PBEsol predicts that Pb4 S1 Se2 Te1 [Cmmm, No. 65] has an average volume per atom of 29 Å3/atom.

r²SCAN predicts that Ag1 Cu2 S8 Sn3 [R-3m, No. 166] has an average volume per atom of 22 Å3/atom.

PET-OMAD-S (machine-learned potential) gives Ge2 S3 Se1 Sn2 [R-3m, No. 166] an average volume per atom of 22 Å3/atom.

r²SCAN predicts that Fe1 Nb3 Ru2 Ti6 [Cmmm, No. 65] has an average volume per atom of 16 Å3/atom.

rVV10 predicts that C22H18N4O6S2 [P21/c, No. 14] (+1% [100] uniaxial strain) has an average volume per atom of 10 Å3/atom. In the lab, unstrained C22H18N4O6S2 (P21/c) shows a volume of 9.99 Å³/atom (123 K, diffraction).

GAM predicts that PdNi2Ge4 [R-3m] has an average volume per atom of 16 Å3/atom.

PET-OMat-S (machine-learned potential) predicts that Co1 Hf1 Mn1 Pt1 [Pmmm, No. 47] has an average volume per atom of 15 Å3/atom.

r²SCAN gives Hf3 Li1 Pt1 Zr3 [R3, No. 146] an average volume per atom of 20 Å3/atom.